* TiPtCu2 in P4/mmm: LDA E_form -0.28 eV/atom
* RuV in P4/nmm: HSE06 DOS near EF (about ±0.2 eV) 0.568 states/eV per atom, mean carrier speed at the Fermi energy 5.094 10⁵ m/s
* Fe2MnSi in Fm-3m, under +2.4% shear between [110] and [001]: MACE-MPA-0 (machine-learned potential) lowest zone-center optical phonon frequency (negative if imaginary) 191.5 cm^-1
* ZrAgSi in P-6m2: TPSS DOS near EF (about ±0.2 eV) 0.517 states/eV per atom, mean carrier speed at the Fermi energy 2.809 10⁵ m/s
* Cl5Cs2Sc in P4/mmm: PET-OMat-S (machine-learned potential) bulk modulus B 10 GPa
* C2GeN2S2 in P-1: r²SCAN+rVV10 (remark: doubtful) mh* (harmonic average over directions) 1.110 m_e
* Hf2SnGeO8 in C222: r2SCAN theoretical energy band gap 3.70 eV
* AuNi4 in C2/m: PBEsol+DMFT max. long-lived d moment (PM state) 0.415 μ_B, largest instantaneous d-shell magnetic moment 1.042 μ_B, quasiparticle mass renormalization 2.740
* NbC (columbium carbide) in Pm-3m: optB88-vdW DOS near EF (about ±0.2 eV) 1.038 states/eV per atom
* AgCd in P4/mmm: r2SCAN V/N 18.7 A^3/atom; vs measured: AgCd (Pm-3m): volume = 18.46 Å³/atom (diffraction)
* Br4RaSr in R-3m, +1% equibiaxial strain in (0001): r2SCAN energy relative to the unstrained structure 0.730 meV per atom, average in-plane normal stress (+ tensile, − compressive) 0.311 GPa
* Sr2K2NiO2Se2 in I4/mmm: PBEsol+DMFT max. long-lived d moment (PM state) 1.861 μ_B, largest instantaneous d-shell magnetic moment 1.900 μ_B